DFT results

Crystal  Symmetry  Case  Theory  Result  lab value
Pb5 Se7  C2/m  -  DFT (PBEsol)  ΔHf -0.27 eV atom⁻¹  -
Ga2 Mg2 O5  R3m  -  DFT (PBEsol)  modulus of rigidity (Hill average) 45.51 GPa; Hill Young's modulus EH 124.6 GPa; elastic constant C11 226.8 GPa; elastic constant C12 161.6 GPa; elastic constant C13 99.54 GPa  -
PbCl4  I-42m  at 6 GPa  PET-OMat-S+D3(BJ) (machine-learned potential)  lowest zone-center optical phonon frequency (negative if imaginary) 62.27 cm-1  -
B1 La1 Rh2 Zn2  P4/mmm  -  DFT (r2SCAN)  ΔHf -0.62 eV atom⁻¹  -
Mg2LaNbO6  I4/m  -  DFT (r2SCAN)  conduction-band effective mass 0.36 m_e  -
rock-salt boron nitride  -  -  r2SCAN+D3(BJ)  atomic volume 5.3 A^3/atom  BN (F-43m): volume = 5.91 Å³/atom (diffraction)
Ag2 Ge1 Mg1 Se4  I-4  -  hybrid DFT (HSE06)  atomic volume 26.1 A^3/atom  -
Li2 S1 Se2 Sn1  Imm2  -  MS0  atomic volume 24.0 A^3/atom  -